First-principles data

With DFT (PBE), we obtain for BaSrTi2O6 (space group Fm-3m) (+1.6% uniaxial strain along [001], other dimensions held) an elastic strain energy of 2.713 meV per atom and an applied uniaxial stress (σ > 0 for tension) of 4.337 GPa.
With DFT (r2SCAN), we obtain for ordered Si₀.₅Ge₀.₅ (space group No. 8) an incompressibility of 86 GPa.
With DFT (PBEsol), we obtain for HfZrO4 (space group P-4m2) (-1% uniaxial strain along [001]) an elastic strain energy of 1.215 meV per atom and an applied uniaxial stress (σ > 0 for tension) of -3.300 GPa.
Calculations on Mg₂Sb (space group No. 139) with vdW-DF2 yield a V/N of 26 Å^3/atom.
Calculations on argutite (GeO₂) (-0.75% uniaxial strain along [001]) with DFT (PBEsol) yield a calculated band gap of 1.6 eV. Experimentally, unstrained GeO2 (rutile, P42/mnm) has a band gap of 4.68 eV.
Calculations on Fe₂PBr (space group No. 166) (at 6 GPa) with DFT (PBE) yield a V/N of 15 Å^3/atom.
With DFT (PBEsol), we obtain for WNb (space group No. 221) (at 16 GPa) a V/N of 16 Å^3/atom.
With PET-OMAD-S (machine-learned potential), we obtain for LiSi₂C₄ (space group No. 38) an E_f of 0.4 eV per atom.
Calculations on ordered GeSe₀.₇₅S₀.₂₅ (space group No. 221) with rSCAN yield a longitudinal wave speed c_L in a polycrystal of 4.945 km s⁻¹, an isotropic aggregate V_S of 3.061 km s⁻¹ and a Debye temperature from elastic constants of 360.9 K.
With SevenNet-l3i5 (machine-learned potential), we obtain for GaAlNP (space group No. 26) (+1.5% biaxial strain in the (001) plane) an elastic strain energy of 2.899 meV per atom and an average in-plane stress (tensile positive) of 1.976 GPa.
Calculations on Mg₂PI (space group No. 160) (on the lattice of Mg2PBr) with PBEsol+D3(BJ) yield a calculated band gap of 1.2 eV.
With DFT (r2SCAN), we obtain for FeNiW₂O₈ (space group No. 12) a largest atomic spin magnetic moment of 3.740 μ_B.
Calculations on LiBSiSe₄ (space group No. 82) with DFT (PBEsol) yield a calculated band gap of 2.6 eV.
With revPBE, we obtain for CuMg₄As₃ (space group No. 187) an electronic DOS in a window of about ±0.2 eV centered on the Fermi energy of 0.155 states/eV per atom.
With HSEsol, we obtain for NaMnVF6 (space group P42nm) (+0.5% biaxial strain in the (001) plane) a total magnetic moment per atom of 0.8 μB/atom.
Calculations on HfZrGe2O8 (space group I-4) (+3% biaxial strain in the (100) plane) with HSE06@PBE yield a calculated band gap of 5.5 eV.
With DFT (PBE), we obtain for IrRhCu₆ (space group No. 187) (at 8 GPa) an electronic DOS in a window of about ±0.2 eV centered on the Fermi energy of 0.879 states/eV per atom.
Calculations on PtCu₃Al₈ (space group No. 21) (+1.5% biaxial strain in the (001) plane) with DFT (PBEsol) yield a unit-cell edge length a of 4.981 Å, a unit cell dimension b of 8.610 Å, a lattice constant c of 8.462 Å, a calculated density of 5.505 g/cm3, a mean nearest-neighbour distance of 2.550 Å and a minimum first-shell coordination distance d_min of Pt of 2.491 Å.
Calculations on L11 CoPt (space group No. 166) with DFT (PBE) yield a total magnetic moment per atom of 1.1 μB/atom. Measurements on CoPt (P4/mmm) find a net moment of 1.2 μB/atom.
With DFT (PBE), we obtain for WTiO4 (space group Cmmm) (+1.12% shear strain between [100] and [010]) an electronic DOS in a window of about ±0.2 eV centered on the Fermi energy of 0.640 states/eV per atom, an elastic strain energy of 0.170 meV per atom and a σ_shear of 0.437 GPa.
With SevenNet-0 (machine-learned potential), we obtain for Sb₂S₂Te (space group No. 139) a V/N of 25 Å^3/atom.
Calculations on Ag₇In₃ (space group No. 156) (+0.8% uniaxial strain along [0001]) with LDA (VWN) yield an electronic DOS in a window of about ±0.2 eV centered on the Fermi energy of 0.346 states/eV per atom.
With r2SCAN+rVV10, we obtain for PbMg4SeTe4 (space group R3m) a m_e* of 0.72 mₑ.
Calculations on anti-CdI2-type Ti₂O (-4.5% biaxial strain in the (0001) plane) with PET-OMAD-S (machine-learned potential) yield an elastic strain energy of 48.43 meV per atom and an average in-plane stress (tensile positive) of -15.03 GPa.
With mBJ, we obtain for YScInN₃ (space group No. 8) (+3% shear strain between [001] and [010]) a m_e* of 0.47 mₑ.
Calculations on CoV₂ (space group No. 225) with DFT (PBEsol) yield a lowest Γ-point phonon frequency excluding acoustic modes (imaginary reported as negative) of 223.7 cm-1.
With DFT (LDA), we obtain for a free-standing 2D crystal of Ga₄N₃Cl₃ (-1% uniaxial strain along a shortest lattice vector) (remark: doubtful) a CBM depth below vacuum of 4.4 eV.
Calculations on LaPb2TaO6 (space group C2/m) with DFT (PBE) (remark: doubtful: it includes the strain energy of another functional's geometry) yield an E_f of -2.3 eV per atom.
Calculations on Zr₂GeSiO₈ (space group No. 82) (-2.4% uniaxial strain along [001]) with rigid-ion Morse (force field) yield an elastic strain energy of 6.875 meV per atom and an applied uniaxial stress (σ > 0 for tension) of -9.254 GPa.
With DFT (PBEsol), we obtain for La4Y2O9 (space group C2/m) (at 15 GPa) (remark: doubtful) a harmonic average of the effective mass of holes over crystal directions of 1.502 mₑ.
Calculations on rocksalt LiCl (+2% biaxial strain in the (001) plane, other dimensions held) with WC (remark: doubtful) yield a harmonic average of the effective mass of holes over crystal directions of 1.131 mₑ.
Calculations on CuInAl (space group No. 38) (+0.5% uniaxial strain along [100]) with DFT (PBE) yield an electronic DOS in a window of about ±0.4 eV centered on the Fermi energy of 0.346 states/eV per atom, an elastic strain energy of 0.116 meV per atom and an applied uniaxial stress (σ > 0 for tension) of 0.463 GPa.